{"formula": "ordered Zr0.5Ti0.5Se2", "sg": "No. 115", "case": "at 0.5 GPa", "xc": "PET-MAD-S 1.6 (machine-learned potential)", "volume [Å³/atom]": 23, "lab value": "Zr0.5Ti0.5Se2 (P2/m) at ambient pressure: volume 23.13 Å³/atom (diffraction)"}
{"formula": "WSe3 (tungsten triselenide)", "sg": "No. 221", "xc": "DFT (PBEsol)", "bulk modulus [GPa]": 84}
{"formula": "Ni7La2", "sg": "No. 166", "case": "-2% biaxial strain in the (0001) plane", "xc": "DFT (PBE)", "density of states within about 0.4 eV of the Fermi level [states/eV per atom]": 0.915}
{"formula": "NbTi6Sc", "sg": "No. 187", "xc": "DFT (PBEsol)", "volume [Å³/atom]": 18}
{"formula": "L21 AlRu2Ti", "xc": "DFT (PBEsol)", "density of states within about 0.2 eV of the Fermi level [states/eV per atom]": 0.879, "mean Fermi velocity [10⁵ m/s]": 3.428, "shear modulus (Hill average) [GPa]": 100.5, "Young's modulus (Hill average) [GPa]": 263.0, "elastic constant C11 [GPa]": 359.6, "elastic constant C12 [GPa]": 163.0}
{"formula": "CoCuLi4O4", "sg": "No. 10", "case": "-0.5% biaxial strain in the (001) plane", "xc": "DFT (PBE)", "volume [Å³/atom]": 9}
{"formula": "Lu2YLaO6", "sg": "No. 6", "case": "-1% uniaxial strain along [100]", "xc": "revTPSS", "energy relative to the unstrained cell [meV/atom]": 2.966, "uniaxial stress, positive in tension [GPa]": -1.671}
{"formula": "AlInAsSb", "sg": "No. 25", "case": "+0.75% biaxial strain in the (100) plane", "xc": "SevenNet-0+D3(BJ) (machine-learned potential)", "remark": "without LO-TO splitting", "top optical phonon [cm-1]": 311}
{"formula": "La2Rb3P3", "sg": "No. 166", "xc": "PET-OMAD-S (machine-learned potential)", "remark": "without LO-TO splitting", "top optical phonon [cm-1]": 364}
{"formula": "ScAlO3 (scandium orthoaluminate)", "sg": "No. 161", "case": "+2% uniaxial strain along [1-100]", "xc": "r2SCAN meta-GGA", "lattice constant a [Å]": 5.135, "lattice constant c [Å]": 13.11, "density [g/cm³]": 4.052, "mean distance to the nearest neighbour [Å]": 1.912, "shortest distance from Al to its first shell of neighbours [Å]": 1.865, "longest distance from Al to its first shell of neighbours [Å]": 2.000, "lab value": "unstrained ScAlO3 (perovskite, Pnma): density 4.28 g/cm³"}
{"formula": "zinc-blende gallium monophosphide", "sg": "No. 216", "xc": "PBEsol+D3", "calculated band gap [eV]": 1.5, "lab value": "band gap 2.35 eV (an indirect gap, at 1.3 K)"}
{"formula": "Ti2SnBaO6", "sg": "No. 107", "xc": "optB86b-vdW", "hole mass (harmonic mean over directions) [m_e]": 1.225}
{"formula": "PdPtSi2", "sg": "No. 26", "case": "+3.6% biaxial strain in the (010) plane", "xc": "PW91", "density of states within about 0.2 eV of the Fermi level [states/eV per atom]": 0.251}
{"formula": "InGa2As2Sb", "sg": "Imm2", "case": "+2% biaxial strain in the (001) plane", "xc": "DFT (PBEsol)", "lattice constant a [Å]": 4.274, "lattice constant b [Å]": 12.91, "lattice constant c [Å]": 5.826, "density [g/cm³]": 5.431, "mean distance to the nearest neighbour [Å]": 2.531, "shortest distance from Sb to its first shell of neighbours [Å]": 2.659}
{"formula": "Cd4KP3", "sg": "No. 166", "case": "+1.5% biaxial strain in the (0001) plane", "xc": "DFT (PBEsol)", "strain normal to the (0001) plane [%]": -1.333}
{"formula": "Hf2N2O", "sg": "P21/m", "xc": "SCAN", "remark": "doubtful: it includes the strain energy of another functional's geometry", "energy relative to the C2/c structure [meV/atom]": 37.78}